Computed values

* La-Mg-Ga compound La4Mg3Ga in R-3m: r²SCAN formation energy -0.2 eV atom⁻¹
* ordered Mg0.25Zn0.75O in P3m1, +1.5% uniaxial strain along [0001]: mBJ calculated min. direct gap 2.968 eV [observed: Mg0.25Zn0.75O (alloy, P63mc): band gap = 3.83 eV (film, optical absorption)]
* In2Al4P3Sb3 in P3m1: PBEsol+D3(BJ) (remark: doubtful: it includes the strain energy of another functional's geometry) formation energy -0.1 eV atom⁻¹
* CsKWO2F4 in Cm: r²SCAN (remark: doubtful) me* 6.38 m₀
* ordered Hf0.75Ti0.25C in Pm-3m: PBEsol resistivity ρ at 300 K 17 μΩ cm
* La-Sc-Zn compound LaScZn2 in P4/mmm: BEEF-vdW density of states within about 0.2 eV of the Fermi energy 1.112 states/eV per atom, mean Fermi velocity ⟨vF⟩ 2.549 10⁵ m/s
* MgHg2SSe2 in P3m1: HSE06 calculated E_gap 0.0 eV
* PbSn4SeTe4 in I4/mmm: PBEsol frequency of the lowest Γ-point optical mode (negative values denote imaginary frequencies) 14.19 cm-1
* La-Zn-In-Al compound La2Zn3InAl4 in Amm2: MACE-MPA-0 (machine-learned potential) compression modulus 72 GPa
* Ta-Nb-In compound Ta2NbIn in P4/mmm: MACE-MPA-0 (machine-learned potential) frequency of the lowest Γ-point optical mode (negative values denote imaginary frequencies) 81.64 cm-1
* ScGaN2 in Cm, -2% uniaxial strain along [010]: r²SCAN frequency of the lowest Γ-point optical mode (negative values denote imaginary frequencies) 133.9 cm-1
* elemental silicon in P2_1/m, at 6 GPa: r²SCAN V/N 19 A^3/atom [observed: Si (Fd-3m) at ambient pressure: volume = 20.02 Å³/atom (diffraction)]
* Ga3N2As in P3m1, -2% biaxial strain in the (10-10) plane: mBEEF density of states within about 0.4 eV of the Fermi energy 0.070 states/eV per atom
* ordered In0.8Al0.2N in R3m: HSE06 calculated E_gap 1.0 eV
* RbOsF6 (rubidium osmium fluoride) in R-3m, on the lattice of CsOsF6: r²SCAN largest single-site spin moment (m_max) 1.680 μ_B
* ZnPbAsSb in Cc: vdW-DF-C09 density of states within about 0.4 eV of the Fermi energy 0.161 states/eV per atom